{"compound": "ScBiSb2Te6", "space_group": "Pm, monoclinic", "method": "PBE+D3(BJ)", "volume [Å³/atom]": 31.5}
{"compound": "CuAu-ordered InGaSb2", "space_group": "P-4m2", "method": "LDA", "volume [Å³/atom]": 30.3}
{"compound": "Cu2O (111) surface", "space_group": "Pn-3m, cubic", "system": "5.0 Å thick film", "method": "PET-OMAD-S (machine-learned potential)", "surface energy [J/m2]": 0.86}
{"compound": "ferroelectric orthorhombic HfO2 (100) surface", "system": "5.3 Å thick film", "method": "LDA", "ionization potential [eV]": 7.46}
{"compound": "MgZn2Te3", "space_group": "P3m1, trigonal", "method": "PBEsol", "volume [Å³/atom]": 29.7}
{"compound": "Fe2O3 (0001) surface", "space_group": "R-3c, rhombohedral", "system": "8.8 Å thick film", "method": "CHGNet 0.3.0 (machine-learned potential)", "surface energy [J/m2]": 0.76, "lab value": "Fe2O3 (haematite, R-3c): mean surface energy 1.357 J/m² (surface free energy in vacuo)"}
{"compound": "In4AlSb5", "space_group": "Imm2, orthorhombic", "method": "PBEsol", "formation energy [eV/atom]": -0.08}
{"compound": "B2 NiAl", "space_group": "Pm-3m", "system": "(110) surface, 14.3 Å film", "method": "EAM (force field)", "surface energy [J/m2]": 1.89}
{"compound": "Lu2AlGaB8", "space_group": "Amm2, orthorhombic", "method": "r2SCAN", "volume [Å³/atom]": 9.9}
{"compound": "W3Te2S4", "system": "atomically thin sheet", "method": "PBEsol", "mean distance to the nearest neighbour [Å]": 2.468, "height between the outermost atoms [Å]": 3.901, "lattice constant a [Å]": 5.608, "mean distance from Te to its 3 nearest neighbours [Å]": 2.713, "mean distance from S to its 3 nearest neighbours [Å]": 2.399}
{"compound": "Co4GeSi3", "space_group": "R3, rhombohedral", "system": "neutral Co vacancy (V_{Co}) (next to 6 Co, 1 Ge and 6 Si), 32-site supercell, all Δμ = 0 relative to the elemental phases", "method": "PBE+rVV10L", "remark": "doubtful: it includes the strain energy of another functional's geometry", "formation energy [eV]": 1.51}
{"compound": "CoGa2O4", "space_group": "I41/amd, tetragonal", "method": "PBE", "lattice constant a [Å]": 5.975, "lattice constant c [Å]": 8.444}
{"compound": "4H-Ag (10-10) surface", "system": "7.6 Å thick film", "method": "PBE", "surface energy [J/m2]": 0.76, "lab value": "Ag (Fm-3m): mean surface energy 1.13 J/m² (solid-vapor)"}
{"compound": "Ruddlesden-Popper Ba2SnO4 (001) surface", "space_group": "I4/mmm, tetragonal", "system": "6.6 Å thick film", "method": "PW91", "ionization potential [eV]": 3.64}
{"compound": "LiGe (110) surface", "space_group": "I41/a, tetragonal", "system": "3.5 Å thick film", "method": "PBE", "density of states within about 0.2 eV of the Fermi level [states/eV per atom]": 0.311}
{"compound": "InGaAlP3 (010) surface", "space_group": "Cm, monoclinic", "system": "7.9 Å thick film", "method": "LDA", "remark": "doubtful: it includes the strain energy of another functional's geometry", "surface energy [J/m2]": 0.92}
{"compound": "CdS", "space_group": "R3m, rhombohedral", "system": "N incorporated on the S sublattice (N_{S}) (site 3 of 7), x_N = 14.3%", "method": "PBE", "net spin moment of the cell [μB]": 0.991, "largest spin moment on one atom [μB]": 0.654}
{"compound": "Zr4Al2CN", "space_group": "P-3m1", "system": "P substituting for C, 1 in 4", "method": "PBEsol", "lattice constant a [Å]": 3.297, "lattice constant c [Å]": 14.35, "mean distance from the doped site to its 6 nearest neighbours [Å]": 2.427, "change in volume per atom [%]": 2.027}
{"compound": "WTe2", "system": "neutral Te on the W site (Te_{W}) in a sheet, supercell of 36 atoms", "method": "PBE", "ionization potential [eV]": 4.45}
{"compound": "GaAlO3", "space_group": "Cm, monoclinic", "system": "Ti incorporated on the Ga sublattice (Ti_{Ga}) (4-fold site), site fraction 1/6", "method": "PBEsol", "calculated widest gap near the Fermi level [eV]": 3.354, "calculated gap between filled and empty levels [eV]": 0.000, "lab value": "GaAlO3 (alloy, R-3c): band gap 6.45 eV (film, XPS energy-loss onset)"}
{"compound": "BeGeAs2 (11-20) surface", "space_group": "R3m, rhombohedral", "system": "7.6 Å thick film", "method": "PET-MAD-S 1.6 (machine-learned potential)", "surface energy [J/m2]": 0.85}
{"compound": "HfZrTiN3 (010) surface", "space_group": "Imm2, orthorhombic", "system": "4.4 Å thick film", "method": "PBE", "work function [eV]": 1.94}
{"compound": "ReFe3", "system": "(0001)-oriented film, approximately 10 Å in thickness, {0001}-oriented with respect to the parent hexagonal axes", "method": "PBEsol", "remark": "doubtful", "lattice constant a [Å]": 5.028, "mean distance to the nearest neighbour [Å]": 2.411, "height between the outermost atoms [Å]": 7.891}
{"compound": "wurtzite GaN (10-10) surface", "system": "8.4 Å thick film", "method": "PBE", "electron affinity [eV]": 4.16, "lab value": "electron affinity 4.06 eV ((10-10) face, scanning tunnelling spectroscopy in vacuum)"}
{"compound": "CdZnP2S6", "space_group": "C2, monoclinic", "system": "neutral S self-interstitial (S_{i}), supercell of 30 atoms", "method": "PBE+D3(BJ)", "largest shift of a host atom [Å]": 0.965}
{"compound": "willemite-II Si3N4", "space_group": "I-43d, cubic", "system": "Ge incorporated on the N sublattice (Ge_{N}), site fraction 1/16", "method": "PBE+D3", "remark": "doubtful: it includes the strain energy of another functional's geometry", "substitution energy [eV]": 7.01}
{"compound": "InGaSe2", "space_group": "Pmn21, orthorhombic", "method": "MACE-MPA-0+D3(BJ) (machine-learned potential)", "volume [Å³/atom]": 27.3}
{"compound": "In2Ga3As4Sb (010) surface", "space_group": "Cm, monoclinic", "system": "6.3 Å thick film", "method": "PBEsol", "ionization potential [eV]": 4.94}
{"compound": "InSb-I (110) surface", "system": "11.7 Å thick film", "method": "r2SCAN", "remark": "doubtful: it includes the strain energy of another functional's geometry", "surface energy [J/m2]": 0.45}
{"compound": "MoTa2VO8", "space_group": "Cm, monoclinic", "method": "SevenNet-0 (machine-learned potential)", "shear modulus (Hill average) [GPa]": 36.50, "Young's modulus (Hill average) [GPa]": 100.6, "highest zone-centre vibration of the computed cell [cm⁻¹]": 743.5, "Poisson's ratio (Hill average)": 0.378, "longitudinal speed of sound in a polycrystal [km/s]": 5.421, "transverse speed of sound in a polycrystal [km/s]": 2.400}
{"compound": "MgPb3O4", "space_group": "I4mm", "system": "sheet, 2 layers", "method": "vdW-DF-C09", "cleavage energy [J/m2]": 0.42}
{"compound": "CoNiAl2", "space_group": "P4/mmm, tetragonal", "method": "PET-OMat-S (machine-learned potential)", "volume [Å³/atom]": 11.8}